DFT-HSE06 predicts that Mg2SnSe4 (Fd-3m) has a calculated Eg^dir of 0.465 eV and a reciprocal of the direction-averaged inverse hole effective mass of 0.557 m0.
WC gives LaAlTeSe (Pm) (-2.25% uniaxial strain along [010]) a calculated Eg^dir of 0.621 eV.
PBEsol+D3 gives InGa3N4 (R3m) a calculated Eg^dir of 0.622 eV. Experiment gives In0.25Ga0.75N (alloy, wurtzite, P63mc) a band gap of 2.71 eV (film, spectroscopic ellipsometry).
DFT-PBEsol gives Ba2SnTeS6 (Pmn21) a calculated Eg^dir of 0.818 eV.
DFT-HSE06 gives PbCd4Te5 (#44) a calculated Eg^dir of 2.053 eV.
GW (G₀W₀@HSE06) predicts that TiRuAl2 (#216) (+1.5% biaxial strain in the (111) plane) has a calculated Eg^dir of 0.588 eV.
DFT (LDA) predicts that KRb5Cu2Br4 (#12) (on the lattice of KRb5Au2Br4) has a calculated Eg^dir of 1.919 eV.
DFT-HSE06 gives SrBi2O6 (P-31m) (at 7.5 GPa) a calculated Eg^dir of 3.218 eV and a reciprocal of the direction-averaged inverse hole effective mass of 3.854 m0.
ωB97X gives Cs5AuO2Te (#123) a calculated Eg^dir of 6.254 eV and a median energy of optical transitions of 11.92 eV.
DFT-PBEsol gives CsNaBr2 (P4/nmm) (-0.75% biaxial strain in the (001) plane) a calculated Eg^dir of 4.061 eV.
DD-RSH-CAM gives Pb4Mg2Se5Te (#164) (+2.4% biaxial strain in the (11-20) plane) a calculated Eg^dir of 0.972 eV.
GW (G₀W₀@PBEsol) predicts that LiAgAl2Sn2Se8 (Imm2) (+1.5% uniaxial strain along [001], other dimensions held) has a calculated Eg^dir of 0.606 eV and a median energy of optical transitions of 4.903 eV.